DFT results

Crystal	Space group	Case	Functional	Calculated bandgap [eV]	measured
Nb2Ni3Si	P63/mmc	-	PBEsol	0.0	-
MgCd3Hf4Pt6	Pm	-	HSE06	0.0	-
YNbO₄	P2/c, #13	(0 1 0) slab, 5.4 Å film	HSEsol	5.5	bulk YNbO4 (C2/c): band gap = 4.1 eV (powder, absorption edge and luminescence excitation)
YbAu₃	Pmmn, #59	-	HSE06	0.0	-
Pt₂CuIn₄	R3̄m, #166	(101̄1) slab, 11.0 Å film	HSE06	0.0	-
Ni₂Ge₃O₈	C2/m, #12	(1 1 0) slab, 14.6 Å film	HSE06	3.6	-
LaRuFeP₂	I4̄m2, #119	(1 0 0) slab, 5.9 Å film	HSE06	0.0	-
ordered InP₀.₂₅Sb₀.₇₅	Cm, #8	-	PBEsol	0.0	-
Cu₂HfS₂Se	C2/m, #12	-	PBEsol	0.5	-
Fe₃Si₄	C2/m, #12	(0 1 0) slab, 7.2 Å film	HISS	0.0	-
Ba₂AuN	R3̄m, #166	(112̄0) slab, 18.0 Å film	HSE06	1.1	-
half-Heusler HfPtPb	-	(1 1 0) slab, 4.5 Å film	HISS	0.5	-
NiAu₂	-	(001) film, about 13 Å thick, with Cu for the outermost Au	PBEsol	0.0	-
TaMnRuGa	F4̄3m, #216	(1 1 0) slab, 6.4 Å film	HSE06	0.0	-
Rb₂LiRhH₆	P3̄m1, #164	(112̄0) slab, 8.9 Å film	r²SCAN+D3(BJ)	2.9	-
YAuSi	P6̄m2, #187	(112̄0) slab, 10.7 Å film	HSE06	0.0	-
Be₂HgZn₃S₆	C2, #5	(1 0 0) slab, 11.1 Å film	HSE06	3.3	-
HfVS₂Se₂	Pm, #6	sheet, 1 layer	HSE06+D3(BJ)	0.0	-
CoPtCu₂	I4/mmm, #139	(1 0 0) slab, 7.3 Å film	PBEsol	0.0	-
TiW	Cmme	(010) surface, 4.5 Å film	r2SCAN	0.0	-
Sn₃S₄Se₂	C2/m, #12	-	HSE06@PBE	1.5	-
IrSnSe₄	C2/m, #12	sheet, 1 layer	v2-sregTM	0.0	-
Co₅Pt₆Cu	-	(010) film, about 11 Å thick ({110} on the underlying tetragonal axes), with Fe for the outermost Co	HSE06	0.0	-
Ru₂CoCuAl₄	P4mm, #99	(1 1 0) slab, 8.4 Å film	r2SCAN	0.0	-
TiHf₂TaSe₈	C2/m, #12	-	rev-vdW-DF2	0.0	-
pyrite-type PbO₂	-	(1 1 0) slab, 5.7 Å film	HSE12s	1.1	bulk PbO2 (β, P42/mnm): optical gap = 1.7 eV
double half-Heusler Ti₂Ni₂InSb	-	-	r2SCAN	0.5	-
MnCoO₄	C2/m, #12	sheet, 3 layers	HSE06+D3(BJ)	2.6	-
P4N6O	Pnnm	(010) surface, 10.3 Å film	r²SCAN+D3(BJ)-ATM	2.7	-
Mo₄AlGeC₂	Amm2, #38	-	HSE06	0.0	-
Cs₂MgBrCl₃	Immm, #71	-	HSE06	5.6	-
PdNi₂InSb	P3m1, #156	-	v2-sregTM	0.0	-